DFT results

| Formula | Symmetry | Case | experiment | Theory | Remark | Result |
|---|---|---|---|---|---|---|
| CoBiSbTe₄ | - | atomically thin sheet | - | SevenNet-l3i5 (machine-learned potential) | - | formation energy from the elements -0.12 eV atom⁻¹ |
| defect chalcopyrite cadmium thioaluminate | I4̄, no. 82 | +2.4% biaxial (110) strain at constant perpendicular cell length | unstrained CdAl2S4 (tetragonal, I-4): band gap = 4.2 eV (approximate) | DFT (r2SCAN) | - | calculated lowest direct band-gap energy E_dir 3.265 eV |
| K₂ZnZrSe₄ | F4̄3m, no. 216 | - | - | DFT (LDA) | - | formation energy from the elements -0.74 eV atom⁻¹ |
| CoIr₂Si₆ | P3̄m1, no. 164 | - | - | DFT (PBE) | - | electronic DOS in a window of about ±0.2 eV centered on the Fermi energy 0.318 states/eV per atom |
| Hf2VTaSi4 | Pmmm | - | - | PET-MAD-S 1.6 (machine-learned potential) | without LO-TO splitting | highest optical phonon frequency at Γ 380 cm-1 |
| barium zinc oxysulfide (BaZnOS) | Cmcm, no. 63 | uniaxial strain ∥ [100]: -3% | BaZnOS (Cmcm): a = 3.962, b = 12.854, c = 6.117 Å (240 K, diffraction, on the paper's own axes) | DFT (r2SCAN) | - | length of lattice vector a 3.835 Å; lattice parameter b 13.12 Å; unit cell dimension c 6.131 Å; theoretical density 5.398 g/cm^3; average nearest-neighbor distance 2.276 Å; minimum first-shell coordination distance d_min of S 2.299 Å |
| MoReS₂Te₂ | P6̄m2, no. 187 | - | - | optB88-vdW | - | volume per atom 22.5 Å³/atom |
| Li6S2HI | C2 | +1.5% biaxial strain in the (001) plane | - | DFT (PBEsol) | - | calculated band gap 2.98 eV |
| cubic perovskite PbSnO3 | Pm-3m | started as Pmmm | - | DFT (LDA) | - | relative energy E_rel (reference: Pm3̄m structure) 0.00 meV per atom |
| L12 Pt₃Ga | - | uniaxial strain ∥ [001]: +1.5% | - | DFT (PBE) | doubtful | energy relative to the unstrained structure 1.946 meV per atom |
| Zn₂GeO₃ | P3m1, no. 156 | - | - | LDA (VWN) | - | mh* (harmonic average over directions) 1.894 mₑ |
| SnGe | P2, no. 3 | - | - | DFT (PBE) | - | electronic DOS in a window of about ±0.4 eV centered on the Fermi energy 0.401 states/eV per atom |